Simulation summary

DFT (PBEsol) predicts that Zn5CdS3Se3 (Cm) (-0.5% biaxial strain parallel to (001)) has a longest distance from Zn to its first shell of neighbours of 2.456 Å and a strain normal to the (001) plane of 0.513 %.
DFT (PBE) gives L10 iron platinum (P4/mmm) (+0.8% biaxial strain parallel to (001)) (remark: without LO-TO splitting) a highest zone-center phonon frequency of 224 cm-1.
DFT (PBEsol) gives CuIO3 (P63) (remark: doubtful) a formation energy of -0.4 eV/atom.
DFT (PBE) predicts that lead metaantimonate (PbSb2O6) (R3) has a bulk modulus of 43 GPa.
AM05 gives BaPbRu2O6 (Imm2) a density of states within about 0.2 eV of the Fermi level of 0.565 states/eV per atom, a spin polarisation near the Fermi level of -1.96 % and a largest spin moment on one atom of 1.087 μB.
DFT (PBEsol) gives the niobium platinum nickel silicide Nb2PtNiSi2 (P21/m) a formation energy of -0.8 eV/atom.
DFT (PBE) predicts that titanium nitride (TiN) (+1.5% biaxial strain parallel to (001)) has a lowest optical phonon at the zone centre (negative if imaginary) of 461.0 cm⁻¹.
RPBE gives InBN2 (R3m) a theoretical smallest direct gap of 0.912 eV.
DFT (PBE) gives NbWMo2 (P2/m) (+1% biaxial strain in the (001) plane) a volume of 17 Å³/atom.
PBEsol+D3(BJ) predicts that InAlSb2 (P-4m2) (remark: without LO-TO splitting) has a highest zone-center phonon frequency of 318 cm-1.
Experiment gives InP (F-43m) a shear modulus of 33 GPa and a Young's modulus of 89 GPa. DFT-LDA gives InP (P-6m2) a density of states within about 0.2 eV of the Fermi level of 0.474 states/eV per atom, a mean Fermi velocity of 8.862 10⁵ m/s, a shear modulus (Hill average) of 27.42 GPa, a Young's modulus (Hill average) of 73.61 GPa and an energy relative to the zinc blende structure of 359.9 meV/atom.
GFN1-xTB (tight binding) predicts that ordered GaP0.75As0.25 (Amm2) (pressurized to 3 GPa) has a volume of 22 Å³/atom.
DFT-LDA predicts that the barium hafnium titanium oxide Ba3HfTi2O9 (P4/mmm) (pressurized to 9 GPa) has a mean electron effective mass of 0.58 m_e.
SevenNet-0 (machine-learned potential) gives the titanium tungsten boride TiWB3 (Cmcm) a bulk modulus of 292 GPa.
DFT (r2SCAN) gives the lead silicide Pb3Si5 (C222) (fixed Pb3Ge5 cell) a density of states within about 0.2 eV of the Fermi level of 0.469 states/eV per atom.
GFN1-xTB (tight binding) predicts that Ga2AlAs3 (Imm2) (-0.8% uniaxial strain along [010]) has an energy relative to the unstrained cell of 0.371 meV/atom and a uniaxial stress, positive in tension of -0.659 GPa.
DFT (PBEsol) gives ZrMo2CN2 (I4/mmm) a resistivity times mean free path, ρλ (along c) of 12.04 10⁻¹⁶ Ω m².
rVV10 predicts that Si4CGe3 (Amm2) (under uniaxial strain of +1.6% in the [010] direction, other dimensions fixed) (remark: doubtful) has a density of states within about 0.2 eV of the Fermi level of 0.121 states/eV per atom.
DFT-LDA gives Zn2SeTe (R3m) a volume of 25 Å³/atom.
Experiment gives unstrained SrTiO3 (Pm-3m) a volume of 11.91 Å³/atom (diffraction). rigid-ion Morse (force field) gives SrTiO3 (Imma) (-0.8% biaxial strain in the (001) plane) (remark: doubtful) a volume of 12 Å³/atom.
As measured, TiB2 (P6/mmm) has a formation enthalpy of -70 kcal/mol (hexagonal). MS2 predicts that AlB2-type TiB2 (P6/mmm) (remark: doubtful: it includes the strain energy of another functional's geometry) has a formation energy of -1.1 eV/atom.
PBE+D3(BJ) gives WMo3S8 (P-6m2) (-0.75% uniaxial strain along [11-20]) (remark: doubtful) a mean electron effective mass of 0.58 m_e.
SevenNet-0 (machine-learned potential) gives InAlBiScO6 (R3) a volume of 14 Å³/atom.
In the lab, GaAs (zincblende, F-43m) shows a band gap of 1.42 eV (300 K, spectroscopic ellipsometry). GW (G0W0@PBE) predicts that WZ gallium arsenide has a theoretical smallest direct gap of 0.972 eV.